Simulation summary

crystal & space group & case & functional & remark & volume [Å3/atom] & measured \\
\hline
LiAgTaNbO$_6$ & R3, no. 146 & - & GGA-PBE & - & 12 & - \\
Ge$_3$Si$_2$C & Imm2, no. 44 & under 15 GPa pressure & MACE-MPA-0 (machine-learned potential) & doubtful: it relaxed to a cell whose proportions differ from the given one's by over 8% & 16 & - \\
Ca$_3$AsBi & Pm-3m, no. 221 & - & GGA-PBEsol & - & 33 & - \\
Ti$_6$GaAlC$_2$ & P4/mmm, no. 123 & - & r²SCAN & - & 14 & - \\
MgZn5O6 & P-3m1 & - & GGA-PBE & - & 10 & - \\
MoVN$_2$ & P4/mmm, no. 123 & - & GGA-PBEsol & - & 9 & - \\
GaAl3N4 & P-43m & -1% biaxial strain in the (001) plane & GGA-PBE & - & 11 & - \\
WS$_3$ & Pm-3m, no. 221 & - & GGA-PBEsol & - & 25 & - \\
MnFePtNi$_5$ & P4/mmm, no. 123 & - & MACE-MPA-0 (machine-learned potential) & - & 12 & - \\
rutile-type MgH$_2$ & - & - & GGA-PBEsol & - & 10 & volume = 10.27 Å³/atom (diffraction) \\
willemite-II Si$_3$N$_4$ & - & +1% biaxial strain parallel to (001) & GGA-PBEsol & - & 10 & unstrained Si3N4 (P63/m): volume = 10.39 Å³/atom (200 K, diffraction) \\
SrGa$_2$In$_2$ & Imm2, no. 44 & -0.8% biaxial strain parallel to (010) & SevenNet-l3i5 (machine-learned potential) & - & 26 & - \\
LaSc$_3$N$_4$ & Cmmm, no. 65 & Imma site ordering, fraction of unlike pairs = 42% & PET-OMAD-S (machine-learned potential) & - & 13 & - \\
hcp Cd & P6$_3$/mmc, no. 194 & [11-20] axis strained uniaxially by +1.5% & GGA-PBE & - & 22 & unstrained Cd (P63/mmc): volume = 21.59 Å³/atom (diffraction) \\
KLiO & I4/mmm, no. 139 & - & GGA-PBE & - & 20 & - \\
Hf$_4$CN$_2$ & Cmme, no. 67 & - & PET-OMAD-S (machine-learned potential) & - & 13 & - \\
CuIn & R-3m & at 5 GPa & GGA-PBEsol & - & 17 & - \\
IrRh & P4/mmm, no. 123 & -0.75% biaxial strain parallel to (001) & GGA-PBE & - & 14 & - \\
InGaZnO4 & R3m & +2.4% biaxial strain in the (0001) plane & PET-OMAD-S (machine-learned potential) & - & 12 & - \\
delta2-MoN & - & - & r²SCAN+SOC & - & 10 & MoN (P63mc): volume = 10.01 Å³/atom (diffraction) \\
Ga$_2$AlPAs$_2$ & Pm, no. 6 & +2% biaxial strain parallel to (001) & GFN1-xTB (tight binding) & - & 23 & - \\
TbCuIn & P-62m, no. 189 & -1.5% biaxial strain parallel to (0001) & PET-OMat-S (machine-learned potential) & - & 21 & - \\
PbZnTiS$_4$ & R3m, no. 160 & - & DFT-LDA & - & 21 & - \\
rutile ZnF$_2$ & P4$_2$/mnm, no. 136 & - & GGA-PBE & - & 12 & volume = 11.55 Å³/atom (diffraction) \\